DFT results

Q: What does PBE give for ordered Sr₀.₅Ba₀.₅RuO₃ (#225)?
A: The volume is 12.9 Å³ per atom.

Task: estimate the PET-MAD-S 1.6 (machine-learned potential) result for GaAlAsBi (#25).
Answer: volume 27.3 Å³ per atom

Q: What does PBEsol give for elemental sodium (Na) (#139)?
A: The volume is 36.3 Å³ per atom.
In the lab, Na (Im-3m) shows a volume of 37.71 Å³/atom (5 K, diffraction).

Q: What does LDA give for ordered Ge₀.₇₅Si₁.₂₅C (#156) (at 4.5 GPa) (remark: doubtful: the k-mesh, or the interpolation on it, may be too coarse)?
A: The volume is 13.3 Å³ per atom.